Compound & Space group & System & Functional & Remark & Result & experiment \\
\hline
Pt$_{2}$SnSe$_{6}$ & P$\bar{3}$m1, No. 164 & (0001) biaxial strain, ε = +0.5% & LDA & - & N(E) within ~0.2 eV of E$_{F}$ 0.140 states/eV per atom & - \\
GaHf$_{2}$Sb$_{3}$ & P$\bar{4}$m2, No. 115 & pressure: 6 GPa & HSE06 & - & N(E) within ~0.2 eV of E$_{F}$ 0.259 states/eV per atom & - \\
VFeRhPt & Pmmm & - & LDA & doubtful & N(E) within ~0.2 eV of E$_{F}$ 0.684 states/eV per atom; average v$_{F}$ 3.170 10⁵ m/s; spin polarisation of the electronic states near the Fermi level -49.43 %; highest spin moment of any atom 2.386 Bohr magnetons & - \\
CaPt4Ag & F-43m & - & PBEsol & - & N(E) within ~0.2 eV of E$_{F}$ 0.576 states/eV per atom; Hill shear modulus 74.48 GPa; Young's modulus (Voigt–Reuss–Hill average) 195.3 GPa; C11 248.4 GPa; C12 134.5 GPa; C44 89.13 GPa & - \\
Nb2CSe2 & R-3m & - & HSE12s & - & N(E) within ~0.2 eV of E$_{F}$ 0.206 states/eV per atom & - \\
ZnAgSr$_{2}$ & Amm2, No. 38 & - & PBEsol & - & N(E) within ~0.2 eV of E$_{F}$ 0.672 states/eV per atom; average v$_{F}$ 4.303 10⁵ m/s; Hill shear modulus 12.60 GPa; Young's modulus (Voigt–Reuss–Hill average) 33.04 GPa; unscreened plasma energy averaged over polarisation directions 3.927 eV; ρ$_{0λ}$ averaged over transport directions 18.72 10⁻¹⁶ Ω m² & - \\
Al$_{3}$NiW$_{2}$ & R$\bar{3}$m, No. 166 & - & rev-vdW-DF2 & - & N(E) within ~0.2 eV of E$_{F}$ 0.420 states/eV per atom & - \\
AuPdLaCa & Amm2, No. 38 & keeping the CaLaPdCu lattice & PBEsol & - & N(E) within ~0.2 eV of E$_{F}$ 0.632 states/eV per atom; average v$_{F}$ 4.396 10⁵ m/s; unscreened plasma energy averaged over polarisation directions 4.058 eV; ρ$_{0λ}$ averaged over transport directions 15.30 10⁻¹⁶ Ω m² & - \\
Al$_{3}$CuSc$_{3}$Si$_{2}$ & P$\bar{6}$2m, No. 189 & - & rSCAN & - & N(E) within ~0.2 eV of E$_{F}$ 0.481 states/eV per atom & - \\
Ge$_{3}$Al$_{5}$ & Cmmm, No. 65 & - & HISS+SOC & doubtful: it relaxed to a cell whose proportions differ from the given one's by over 8% & N(E) within ~0.2 eV of E$_{F}$ 0.312 states/eV per atom & - \\
C54 TiSi$_{2}$ & - & (100) biaxial strain, ε = +0.8% & LDA & - & N(E) within ~0.2 eV of E$_{F}$ 0.382 states/eV per atom & - \\
YPd6Sb & P4/mmm & - & PBEsol & - & N(E) within ~0.2 eV of E$_{F}$ 0.365 states/eV per atom; Hill shear modulus 52.89 GPa; Young's modulus (Voigt–Reuss–Hill average) 143.1 GPa; C11 257.4 GPa; C12 97.49 GPa; C13 130.9 GPa & - \\
Sc$_{4}$PAsBi$_{2}$ & P2/m, No. 10 & pressure: 1 GPa & MS2 & - & N(E) within ~0.2 eV of E$_{F}$ 0.250 states/eV per atom & - \\
Cr3Si-type PtTi$_{3}$ & - & - & BLYP & - & N(E) within ~0.2 eV of E$_{F}$ 1.389 states/eV per atom & - \\
Sn$_{2}$VTa & I4mm, No. 107 & pressure: 2 GPa & AM05 & - & N(E) within ~0.2 eV of E$_{F}$ 0.825 states/eV per atom; average v$_{F}$ 3.228 10⁵ m/s & - \\
Ga$_{3}$IrCa & I4mm, No. 107 & keeping the CaIrSn$_{3}$ lattice & SG4 & doubtful: a control may not isolate what it is meant to, or may not be quite as described & N(E) within ~0.2 eV of E$_{F}$ 0.642 states/eV per atom & - \\
RuHf$_{2}$N & Immm, No. 71 & - & PBEsol+SOC & - & N(E) within ~0.2 eV of E$_{F}$ 0.809 states/eV per atom & - \\
beta-W-type InNb$_{3}$ & - & - & AM05 & - & N(E) within ~0.2 eV of E$_{F}$ 1.556 states/eV per atom & - \\
Mo$_{4}$Mn & R$\bar{3}$m, No. 166 & - & HSE06 & not the ground state & N(E) within ~0.2 eV of E$_{F}$ 0.686 states/eV per atom; spin polarisation of the electronic states near the Fermi level -9.09 %; highest spin moment of any atom 4.089 Bohr magnetons & - \\
L12 Mn3Pt & Pm-3m & - & LAK & - & N(E) within ~0.2 eV of E$_{F}$ 0.720 states/eV per atom; average v$_{F}$ 3.352 10⁵ m/s; spin polarisation of the electronic states near the Fermi level -58.09 %; highest spin moment of any atom 3.941 Bohr magnetons & ordered moment = 3 μB (for Mn, 77 K, neutron powder diffraction) \\
GaCuNi & Amm2, No. 38 & - & PBEsol & - & N(E) within ~0.2 eV of E$_{F}$ 0.380 states/eV per atom & - \\
RhV$_{2}$ & Fd$\bar{3}$m, No. 227 & keeping the Fe$_{2}$Rh lattice & LDA & - & N(E) within ~0.2 eV of E$_{F}$ 0.432 states/eV per atom & - \\
AlTi$_{2}$C & R3m, No. 160 & - & HSE12 & - & N(E) within ~0.2 eV of E$_{F}$ 0.211 states/eV per atom; average v$_{F}$ 6.310 10⁵ m/s & - \\
In$_{2}$PdAgAu$_{2}$ & P$\bar{4}$m2, No. 115 & - & LDA & - & N(E) within ~0.2 eV of E$_{F}$ 0.398 states/eV per atom & - \\